Computed values

## PdZnAl6 [Pmmm]
PET-MAD-S 1.6 (machine-learned potential) results
lowest optical phonon frequency at Γ (imaginary shown as negative): 96.19 cm⁻¹

## Hf2GeSiO8 [Cmm2]
PBE results
enthalpy of formation: -2.70 eV atom⁻¹

## Hf3Ni2Si3 [Cmcm]
PET-OMat-S (machine-learned potential) results
V/N: 15.3 A^3/atom
experimental value: volume = 15.35 Å³/atom (diffraction)

## MnFePtNi [Pmmm], +6.75% shear strain between [100] and [010]
SCAN results
magnetization M: 0.00 μB/atom